Computed values

Task: estimate the HSE06 result for L10 CoPt (shear strain of +3.38% between the [100] and [001] directions).
Answer: magnetization M 1.34 μ_B/atom
In experiments on unstrained CoPt (P4/mmm), the net moment is 1.2 μB/atom.

Q: What does PBEsol give for FeCo₂ (Cmmm) (remark: not the ground state)?
A: The magnetization M is 0.63 μ_B/atom.

Task: estimate the HSE06 result for Rb₂AgCrI₆ (P3̄m1) (AFM, alternating (101̄0) planes).
Answer: magnetization M 0.00 μ_B/atom

Q: What does r2SCAN give for CrAu3 (I4/mmm)?
A: The magnetization M is 0.00 μ_B/atom.

Task: estimate the optB88-vdW result for beta-oxygen.
Answer: magnetization M 1.00 μ_B/atom

Task: estimate the r2SCAN result for CoCu₅Al (I4mm).
Answer: magnetization M 0.25 μ_B/atom

Task: estimate the optB86b-vdW result for Mn₃Se₄ (Fd3̄m) (remark: not the ground state; doubtful: the result may owe much to the strain of another method's geometry).
Answer: magnetization M 1.85 μ_B/atom

Q: What does r2SCAN give for Zr₄Ir₂Co (R3̄m)?
A: The magnetization M is 0.18 μ_B/atom.

Task: estimate the PBEsol+SOC result for Fe₂IrAl₃ (P4/mmm).
Answer: magnetization M 0.19 μ_B/atom

Q: What does LDA give for Na₂FeH₄ (I4/mmm) (remark: doubtful)?
A: The magnetization M is 0.15 μ_B/atom.

Task: estimate the optB86b-vdW result for HfVSeTe₃ (Pm) (with the lattice vectors of HfNbSeTe₃).
Answer: magnetization M 0.22 μ_B/atom

Task: estimate the PBEsol result for NbCr₃C₄ (Pm3̄m) ((001) biaxial strain, ε = -1%).
Answer: magnetization M 0.31 μ_B/atom

Task: estimate the HSE06 result for Co₃Sn₂Sb (P4/mmm).
Answer: magnetization M 0.65 μ_B/atom

Task: estimate the HSE06 result for PuCo₂Si₂ (Fmmm) (ε_[100] = +2.25%, uniaxial).
Answer: magnetization M 0.00 μ_B/atom

Task: estimate the optB88-vdW result for Fe₃CoNi₁₂ (P4/mmm).
Answer: magnetization M 1.08 μ_B/atom

Q: What does HLE17 give for CrPt₆Mn (P4/mmm)?
A: The magnetization M is 1.10 μ_B/atom.

Q: What does TASK give for USn₂ (Cmmm)?
A: The magnetization M is 0.98 μ_B/atom.

Task: estimate the r2SCAN result for triiron boride (Fe₃B) (Pnma) (ε_[001] = +0.5%, uniaxial).
Answer: magnetization M 1.71 μ_B/atom

Q: What does mBEEF give for EuHg (Pm3̄m) (starting from the CsCl-type structure)?
A: The magnetization M is 3.62 μ_B/atom.

Task: estimate the SCAN+rVV10 result for Nd₂Cu₂Cd (Immm).
Answer: magnetization M 1.45 μ_B/atom

Task: estimate the PBEsol+SOC result for PdCo₂PtSn₂ (P3m1).
Answer: magnetization M 0.32 μ_B/atom

Q: What does r2SCAN give for FeCo₃Pt₃ (Cm) (with the lattice vectors of FeCo₃Ni₃)?
A: The magnetization M is 1.24 μ_B/atom.

Q: What does r2SCAN give for Be12V (I4/mmm)?
A: The magnetization M is 0.05 μ_B/atom.

Task: estimate the PBEsol result for Pt₂Fe₅Pd (Imm2).
Answer: magnetization M 1.81 μ_B/atom

Task: estimate the r2SCAN result for Fe₃In (Pm3̄n) (with the lattice vectors of Fe₃Cd).
Answer: magnetization M 1.97 μ_B/atom

Task: estimate the PBEsol result for NaTbO₂ (Imma).
Answer: magnetization M 1.50 μ_B/atom

Q: What does LAK give for Ti6In2C (Fm-3m)?
A: The magnetization M is 0.65 μ_B/atom.

Q: What does HSE06 give for UAl2 (Fd-3m)?
A: The magnetization M is 1.07 μ_B/atom.

Task: estimate the vdW-DF2 result for Fe₆CoPd₂Ni₃ (P4mm).
Answer: magnetization M 1.62 μ_B/atom

Q: What does LDA give for Fe₅Co₄Pt (P4/mmm) (ε_[001] = +2.4%, uniaxial)?
A: The magnetization M is 2.05 μ_B/atom.

Q: What does OFR2 give for Co₃Ni₄ (R3) (shear strain of +4.5% between the [11̄00] and [0001] directions)?
A: The magnetization M is 1.08 μ_B/atom.

Task: estimate the r2SCAN result for TiFe₂CoNi (P4mm) (with the lattice vectors of MnFe₂CoNi).
Answer: magnetization M 1.60 μ_B/atom